Computed values

| crystal | space group | case | theory | result | measured |
|---|---|---|---|---|---|
| TcO₅S | C2/c, monoclinic | - | DFT-r2SCAN | maximum on-site magnetic moment 1.28 Bohr magnetons; magnetisation μ0M 0.00 T | - |
| BeNiTi₄ | Cmmm, orthorhombic | - | r2SCAN+rVV10 | crystal density 4.98 g cm⁻³; decomposition energy (negative if stable) 49 meV per atom; cohesive energy of the solid 4.90 eV/atom; total DOS at the Fermi energy 0.62 per eV per atom | - |
| Na₂GeIrO₆ | P2₁/c, monoclinic | - | DFT-r2SCAN | V/N 10.2 Å³ per atom | - |
| BiSn₂Al₂Na₃ | Cmcm, orthorhombic | - | r2SCAN+rVV10 | net spin moment 0.00 μB per atom | - |
| LaPd3Si2 | Imma | - | DFT-r2SCAN | V/N 17.4 Å³ per atom | - |
| MgAlO₅P | C2/c, monoclinic | - | DFT-r2SCAN | shear modulus G 108 GPa; modulus of elasticity in tension 265 GPa | - |
| BiHfTaS6 | R3 | - | DFT-HSE06 | calculated bandgap energy 2.04 eV | - |
| As₂O₃ (arsenic(III) oxide) | Cc, monoclinic | - | DFT-HSE06 | calculated bandgap energy 5.12 eV | As2O3 (phase not stated): band gap 4.0 eV |
| Mg₃BN₃ (magnesium boron nitride) | P-6m2, hexagonal | - | DFT-r2SCAN | calculated min. direct gap 1.87 eV | - |
| KNiCl₃ (potassium nickel trichloride) | Imma, orthorhombic | - | r2SCANh | calculated min. direct gap 3.33 eV; crystal density 3.06 g cm⁻³ | - |
| Mg₇Si₂Te₃ | Imm2, orthorhombic | - | DFT-PBE | net spin moment 0.00 μB per atom | - |
| TiMnF₇ | Imma, orthorhombic | - | r2SCAN+U | calculated min. direct gap 0.43 eV | - |
| LiSbO3 | Fddd | - | DFT-HSE06 | V/N 11.8 Å³ per atom | LiSbO3 (Pnna): volume 10.78 Å³/atom (diffraction) |
| Ti₃MnN₄ | Pm-3m, cubic | - | DFT-r2SCAN | enthalpy of formation -1.61 eV/atom | - |
| Ir₃YB₂ | P6/mmm, hexagonal | - | DFT-r2SCAN | shear modulus G 134 GPa; modulus of elasticity in tension 343 GPa | - |
| Ti₃MnO₆ | P1, triclinic | - | DFT-HSE06 | Eg (HSE06) 1.44 eV | - |
| Gd₂BaO₄ | Cmcm, orthorhombic | - | DFT-PBE | maximum on-site magnetic moment 6.77 Bohr magnetons; magnetisation μ0M 0.00 T; ferromagnetic stabilization energy relative to the lowest competing magnetic order -6 meV per magnetic atom | - |
| CsCoO2 | Cmce | - | DFT-r2SCAN | net spin moment 0.00 μB per atom | - |
| CaLuAgTe3 | R3m | temperature: 300 | Boltzmann equation in PET-MAD (on a structure that the potential relaxed and DFT didn't) | average phonon thermal conductivity at 300 K from Boltzmann transport with an ML potential 1.20 W/mK; highest principal lattice thermal conductivity at 300 K from the Peierls–Boltzmann equation with a machine-learned force field 1.40 W/mK; smallest principal value of the MLIP-based BTE lattice thermal conductivity tensor at 300 K 0.80 W/mK; lattice thermal conductivity anisotropy ratio κ_max/κ_min at 300 K (BTE, machine-learned potential) 1.84; direction-averaged LTC in the isotopically pure limit at 300 K (MLP-based phonon BTE) 1.20 W/mK; phonon ⟨Γ/ω⟩ at 300 K (MLIP, BTE) 3.1 % | - |
| Pb₂BaF₆ | I4/mmm, tetragonal | - | HSEsol | calculated bandgap energy 5.29 eV | - |
| LiN₃ (lithium azide) | R-3m, rhombohedral | - | DFT-r2SCAN | enthalpy of formation -0.16 eV/atom | LiN3 (C2/m): formation enthalpy 10.8 kJ/mol (298 K) |
| CuNa₂PO₄ | Pc, monoclinic | - | DFT-r2SCAN | calculated bandgap energy 1.59 eV | - |
| MoCrF₅ | P-1, triclinic | - | r2SCAN+U | calculated min. direct gap 2.54 eV | - |
| SnLiCsAs₂ | I-4m2, tetragonal | - | DFT-r2SCAN | enthalpy of formation -0.59 eV/atom | - |